monoclinic Al₃InN₄ (Cm, #8), neutral Al-site vacancy (site 2 of 3), supercell of 32 atoms; PBEsol (remark: doubtful: the moment doesn't fit the electron count, so bands are partly filled on this k-mesh); M_tot per cell 1.724 Bohr magnetons; maximum local spin moment 0.439 Bohr magnetons
rhombohedral Cl₆FeSc (R3, #146), freestanding sheet, 1-layer-thick film; PBEsol (remark: doubtful: it includes the strain energy of another functional's geometry); enthalpy of formation -1.47 eV/atom
trigonal AlGaN₂ (P3m1, #156), (112̄0) facet, film thickness 7.9 Å; PBE; electron affinity (EA) 3.64 eV
orthorhombic S₃SeSn₂ (Imm2, #44), (110) facet, film thickness 5.2 Å; PBE+D3(BJ); ionization potential (IP) 5.67 eV
fcc platinum, (110) facet, film thickness 9.7 Å; PBE; mean density of states in a window of roughly ±0.2 eV centred on EF 1.792 states/eV per atom
monoclinic HfSe₂Te₂Zr (C2/m, #12), freestanding sheet, 1-layer-thick film; rev-vdW-DF2; WF 5.08 eV
hexagonal N₂NbTa (P6̄m2, #187), Hf incorporated on the Ta sublattice, 1-in-9 replacement; r²SCAN; a-axis lattice constant 2.970 Å; cell length c 5.589 Å; average distance from the impurity site to the 6 nearest atoms 2.242 Å; relative change in volume per atom 0.459 %
La2O3 (P-3m1), N substituting for O (6-fold site), under -1% of biaxial strain in the (0001) plane, 1 in 18; PBEsol; a-axis lattice constant 3.866 Å; cell length c 6.143 Å; average distance from the impurity site to the 6 nearest atoms 2.722 Å; relative change in volume per atom 0.474 %
rhombohedral Al₂AsSb (R3m, #160), (112̄0) facet, film thickness 10.5 Å; PBEsol; ionization potential (IP) 5.00 eV
orthorhombic MgO₂Zn (Pmc2₁, #26), (010) facet, film thickness 22.4 Å; PBEsol+D3(BJ); electron affinity (EA) 3.42 eV
zinc-blende indium monobismuthide; PBE; volume 40.2 Å³/atom; vs lab value: InBi (P4/nmm): volume = 29.88 Å³/atom (diffraction)
orthorhombic CdHgIP (Pmm2, #25); PBEsol; a-axis lattice constant 4.424 Å; lattice parameter b 4.467 Å; cell length c 6.364 Å
indium metal, (0001) thin film, thickness ≈ 8 Å; PBEsol; calculated electronic band gap 0.00 eV
orthorhombic BiGe₂NbSbTa (Imm2, #44); PET-OMat-S (machine-learned potential); K0 118 GPa
monoclinic Fe₅Mn (P2/m, #10), (100) facet, film thickness 7.2 Å; PBEsol (remark: doubtful); net spin moment 1.88 μ_B/atom
wurtzite aluminium nitride (P6₃mc, #186), (101̄0) facet, film thickness 8.1 Å; rSCAN; ionization potential (IP) 5.94 eV; vs lab value: AlN (P63mc): ionisation energy = 9.5 eV (air-exposed epitaxial film, unchanged after sputter and anneal, synchrotron ARUPS)
trigonal C₂Ge₅Si (P3m1, #156), (112̄0) facet, film thickness 7.2 Å; PBE; ionization potential (IP) 4.59 eV
MgZn3O4 (P3m1), neutral Mg vacancy, 32-atom cell; LDA; average outward relaxation of the first-neighbor shell around the defect 0.179 Å; largest host-atom relaxation distance 0.212 Å
orthorhombic GeO₁₂Si₄Sn (C222, #21); r²SCAN; Γ-point frequency of the computational cell's topmost phonon branch 1251 cm-1
cubic palladium (Fm3̄m, #225), (001) facet, film thickness 3.9 Å; PBEsol; surface energy γ 1.90 J m-2; vs lab value: Pd (fcc, Fm-3m): mean surface energy = 2.1 J/m²
orthorhombic CHf₂N₂Zr (Imm2, #44), (010) facet, film thickness 9.1 Å; PBEsol; surface energy γ 1.72 J m-2
CsCl-type cobalt monosilicide (Pm3̄m, #221), (110) facet, film thickness 11.8 Å; PBE; WF 4.83 eV; vs lab value: CoSi (P213): work function = 4.87 eV (polycrystal)
corundum-type diindium trioxide, (0001) facet, film thickness 9.7 Å; r²SCAN (remark: doubtful: it includes the strain energy of another functional's geometry); surface energy γ 1.38 J m-2
monoclinic GaPb₂Sn₂ (P2/c, #13), (100) facet, film thickness 12.2 Å; PBEsol; surface energy γ 0.46 J m-2
zinc-blende gallium mononitride (F4̄3m, #216), (110) facet, film thickness 8.0 Å; PBEsol; electron affinity (EA) 4.27 eV; vs lab value: GaN (P63mc): electron affinity = 4.1 eV
monoclinic Ge₅STe₄ (Cm, #8), (010) facet, film thickness 8.2 Å; PBEsol; ionization potential (IP) 4.69 eV
hexagonal CaEu (P6̄m2, #187); r²SCAN; enthalpy of formation -0.03 eV/atom
GaBAs2 (R3m), neutral As-on-B antisite, 28-atom cell, from the pure elements; PET-OMAD-S (machine-learned potential); formation energy E_f 0.72 eV
tetragonal GeO₄Sn (P4̄2₁m, #113); AM05 (remark: doubtful: it includes the strain energy of another functional's geometry); enthalpy of formation -1.47 eV/atom
orthorhombic Cd₂SSe (Pmc2₁, #26), (010) facet, film thickness 21.9 Å; PBEsol; ionization potential (IP) 5.70 eV
rhombohedral HfI₂N₂Zr (R3m, #160), neutral Zr-site vacancy, supercell of 24 atoms; r²SCAN (remark: doubtful: the moment doesn't fit the electron count, so bands are partly filled on this k-mesh); M_tot per cell 1.26 Bohr magnetons; maximum local spin moment 0.488 Bohr magnetons
monoclinic Ge₃N₈Si₃ (Cc, #9), neutral Si antisite on the Ge site (site 2 of 3), supercell of 28 atoms; PBE; average outward relaxation of the first-neighbor shell around the defect -0.085 Å; largest host-atom relaxation distance 0.100 Å